Simulation summary

crystal; symmetry; measured; theory; result
CuZn2AlTe4; I-42m; -; r2SCANh; "calculated Eg (direct) 2.25 eV; calculated E_gap with SO coupling 2.05 eV; D_calc 5.44 g/cm³; E_hull (compound itself excluded from the hull) 0 meV per atom"
Mg3N2; Ia-3; band gap = 2.8 eV; HSE06; calculated Eg (direct) 2.78 eV
Ga2Sr2O5; No. 61; -; HSE06; "calculated Eg (direct) 4.83 eV; calculated E_gap with SO coupling 4.83 eV; D_calc 5.05 g/cm³; E_hull (compound itself excluded from the hull) 8 meV per atom"
AsTeSe2; P1; -; HSE06; calculated Eg (direct) 1.81 eV
MoZnO2; No. 12; -; HSE06; "calculated Eg (direct) 1.64 eV; calculated E_gap with SO coupling 1.10 eV; D_calc 7.00 g/cm³; E_hull (compound itself excluded from the hull) 231 meV per atom"
chalcopyrite GaCuTe2; -; band gap = 1.23 eV (chalcopyrite), band gap = 1.18 eV (chalcopyrite); HSE06; "calculated Eg (direct) 1.32 eV; calculated E_gap with SO coupling 1.07 eV"
PbAg2S3; No. 14; -; HSE06; calculated Eg (direct) 0.43 eV
Cd2GeS4; I-4; -; HSE06; calculated Eg (direct) 2.83 eV
Cu3Ga3SiSe8; P-4; -; HSE06; "calculated Eg (direct) 1.99 eV; D_calc 5.15 g/cm³; E_hull (compound itself excluded from the hull) 10 meV per atom"
Bi2Si3O9; No. 176; -; HSE06+D3; "calculated Eg (direct) 5.14 eV; D_calc 5.72 g/cm³; E_hull (compound itself excluded from the hull) 3 meV per atom"
MgP4; No. 14; density = 2.56 g/cm³ (CdP4 type, powder, directly measured density); HSEsol; "calculated Eg (direct) 1.20 eV; D_calc 2.56 g/cm³; E_hull (compound itself excluded from the hull) -106 meV per atom"
Bi2Mg2Ca; No. 164; -; r²SCAN; calculated Eg (direct) 1.14 eV
Cu8GeS6; No. 31; -; HSE06; calculated Eg (direct) 1.81 eV